Computed values

| compound | symmetry | system | theory | remark | formation energy from the elements [eV/atom] | lab value |
|---|---|---|---|---|---|---|
| cubic perovskite lead hafnate | - | - | DFT (r2SCAN) | - | -2.83 | - |
| orthorhombic niobium pentachloride | Immm | - | PET-OMat-S (machine-learned potential) | doubtful: it includes the strain energy of another functional's geometry | -1.01 | NbCl5 (C2/m): formation enthalpy -797.7 kJ/mol (at 298 K) |
| MnP-type nickel monosilicide | Pnma | - | DFT-PBEsol | - | -0.59 | formation enthalpy -89.9 kJ/mol (298 K) |
| orthorhombic Mg3CO | Cmme | - | MACE-MPA-0 (machine-learned potential) | - | -0.56 | - |
| monoclinic TaTi2ReS8 | P2/m | - | rev-vdW-DF2 | - | -1.12 | - |
| KLiTa2O6 | R3 | - | DFT-PBE | - | -2.64 | - |
| rhombohedral In3Au3GaSb | R3m | - | MACE-MPA-0 (machine-learned potential) | - | -0.11 | - |
| rhombohedral K6TaNbSe8 | R3 | - | DFT-PBE | - | -1.14 | - |
| rhombohedral ordered Mg0.75Zn0.25O | R-3m | - | SevenNet-l3i5+D3(BJ) (machine-learned potential) | - | -2.47 | - |
| galena (lead sulfide) | - | initialized in the R3m phase | DFT-PBE | - | -0.64 | formation enthalpy -0.5203 eV/atom (298 K) |
| hexagonal NbV6Ru6B8 | P6/m | - | DFT-PBE | - | -0.59 | - |
| cubic zirconium nitride fluoride | P-43m | - | DFT-PBEsol | - | -2.53 | - |
| hexagonal Sc2Nb2Al3 | P6/mmm | - | DFT-PBEsol | - | -0.39 | - |
| rhombohedral ordered Hf0.2Zr0.8O2 | R-3m | - | MACE-MPA-0 (machine-learned potential) | - | -3.49 | - |
| orthorhombic Ag2Au2TeSe | Amm2 | - | DFT-PBEsol | doubtful: it includes the strain energy of another functional's geometry | 0.11 | - |
| cubic FeCoCuPb | F-43m | - | MACE-MPA-0 (machine-learned potential) | - | 0.43 | - |
| monoclinic GaScO3 | C2/m | - | optB88-vdW | doubtful: it includes the strain energy of another functional's geometry | -2.91 | - |
| MgZnO2 | P3m1 | - | MACE-MPA-0 (machine-learned potential) | - | -2.17 | - |
| cubic BaSrRuTiO6 | F-43m | - | DFT-PBEsol | doubtful: it includes the strain energy of another functional's geometry | -2.58 | - |
| orthorhombic Eu7TaSi4 | Pmn21 | - | PBE+U | - | -0.29 | - |
| LiAsBr4 | C2/m | - | vdW-DF-cx | - | -1.16 | - |
| monoclinic Pb4SSe2Te | Pm | - | r2SCAN+rVV10 | doubtful: it includes the strain energy of another functional's geometry | -0.63 | - |
| monoclinic SnPb3Se2Te2 | Pm | - | DFT (LDA) | doubtful: it includes the strain energy of another functional's geometry | -0.37 | - |
| monoclinic HfWN | Cm | - | DFT (LDA) | - | -1.10 | - |
| rhombohedral PbBi2S2Te2 | R3m | - | rev-vdW-DF2 | - | -0.12 | - |
| GeSi5C2 | R3m | - | DFT-PBE | doubtful: it includes the strain energy of another functional's geometry | 0.34 | - |
| trigonal Cd2Zn2S3Te | P3m1 | - | DFT (r2SCAN) | - | -0.72 | - |
| monoclinic TaTiS2Se2 | C2/m | - | PBE+D3(BJ) | - | -1.13 | - |
| cubic RuNi2Ge | Fm-3m | - | DFT-PBE | - | 0.09 | - |
| Mg2CaCl6 | C2/m | - | PBE+D3(BJ) | - | -2.16 | - |
| orthorhombic InGaAsSb | Pmm2 | - | WC | - | -0.15 | - |
| PtAgAu2 | P2/m | - | rSCAN | doubtful: it includes the strain energy of another functional's geometry | -0.01 | - |